Within WC, Al3TlP4 (P3m1) is found to have an average volume per atom of 21.9 Å3/atom.
Within PBEsol, CdB2C2 (Pnnm) is found to have an average volume per atom of 10.7 Å3/atom.
Ca2ZnAl3 (R-3m) was studied in LDA, where its average volume per atom equals 19.5 Å3/atom.
Within PET-OMat-S (machine-learned potential), zinc-blende BeSe (F-43m) is found to have an average volume per atom of 17.4 Å3/atom.
Within PBEsol, Y2Lu3Mg (P4/mmm) is found to have an average volume per atom of 27.9 Å3/atom.
Within rVV10, SeOF2 (P1) is found to have an average volume per atom of 16.8 Å3/atom. In the lab, SeOF2 (Pca21) shows a volume of 16.44 Å³/atom (diffraction).
Within vdW-DF2, PF5 (P63/mmc) (at 1 gigapascals) is found to have an average volume per atom of 12.0 Å3/atom.
FeCrV2 (Fm-3m) was studied in PBEsol, where its average volume per atom equals 11.5 Å3/atom.
Sn4PbS2Se3 (Imm2) (at 1 GPa) was studied in r2SCAN, where its average volume per atom equals 26.4 Å3/atom.
OsNb11 (Immm) was studied in LDA, where its average volume per atom equals 16.8 Å3/atom.
Within PET-OMat-S (machine-learned potential), TlY2RbS4 (P-6m2) is found to have an average volume per atom of 27.1 Å3/atom.
Within TM, CdPbSSe (P3m1) is found to have an average volume per atom of 27.9 Å3/atom.
Within PET-OMAD-S (machine-learned potential), Li2CaBaP2 (P-3m1) is found to have an average volume per atom of 21.4 Å3/atom.
Within r2SCAN, Cd2Pt4YCa3 (C2) is found to have an average volume per atom of 22.1 Å3/atom.
Within LDA, rhombohedral Sb (R-3m) (-0.5% biaxial strain parallel to (11-20)) is found to have an average volume per atom of 29.5 Å3/atom. Experimentally, unstrained Sb (R-3m) has a volume of 30.21 Å³/atom (299 K, diffraction).
cubic Na3Sb (uniaxial strain ε = -1% along [001]) was studied in revM06, where its average volume per atom equals 25.3 Å3/atom. In the lab, unstrained Na3Sb (P63/mmc) shows a volume of 29.48 Å³/atom (diffraction).